{"formula": "Sb2OSe2", "sg": "#129", "case": "ε = -3% along [100], all other strain components zero", "xc": "PBE+D4", "energy relative to the unstrained cell [meV/atom]": 8.820, "uniaxial stress, positive in tension [GPa]": -4.374}
{"formula": "indium(II) telluride", "sg": "#194", "case": "+0.75% [11-20] uniaxial strain", "xc": "PBE0", "calculated band gap [eV]": 1.35, "expt.": "InTe (P63/mmc): band gap 2.1 eV (film, 1 layer, scanning tunnelling spectroscopy)"}
{"formula": "IrMoO5", "sg": "#38", "xc": "MACE-MPA-0 (machine-learned potential)", "bulk modulus [GPa]": 151}
{"formula": "AsSbSe2Te", "sg": "#160", "xc": "PBE+D3(BJ)", "bulk modulus [GPa]": 44}
{"formula": "SnGeTe4", "sg": "#164", "xc": "DFT-HSE06", "calculated band gap [eV]": 0.00}
{"formula": "Ag4In", "sg": "#187", "xc": "SevenNet-l3i5 (machine-learned potential)", "bulk modulus [GPa]": 73}
{"formula": "W3MoS2Se6", "sg": "P3m1", "case": "-2% uniaxial strain along [1-100]", "xc": "PBE+D3(BJ)", "energy relative to the unstrained cell [meV/atom]": 5.102, "uniaxial stress, positive in tension [GPa]": -4.237}
{"formula": "trigonal barium silicide", "sg": "#164", "xc": "PET-OMat-S (machine-learned potential)", "bulk modulus [GPa]": 49, "expt.": "BaSi2 (Pnma): bulk modulus 27.9 GPa"}
{"formula": "rutile-type beryllium difluoride", "xc": "HSE06@PBE", "calculated band gap [eV]": 11.53}
{"formula": "Cs2Tl2I3Cl3", "sg": "R3m", "case": "-0.5% biaxial strain in the (0001) plane", "xc": "DFT-PBEsol", "calculated band gap [eV]": 0.50}
{"formula": "Sc2GeSiO7", "sg": "Cm", "case": "-0.8% biaxial strain in the (001) plane", "xc": "DFT (LDA)", "calculated band gap [eV]": 4.43}
{"formula": "NaCl-type cadmium(II) selenide", "case": "ε = +3.6% along [111], all other strain components zero", "xc": "PET-OMat-S (machine-learned potential)", "remark": "without LO-TO splitting", "top optical phonon [cm⁻¹]": 64, "expt.": "unstrained CdSe (P63mc): zone-centre TO phonon 165 cm⁻¹"}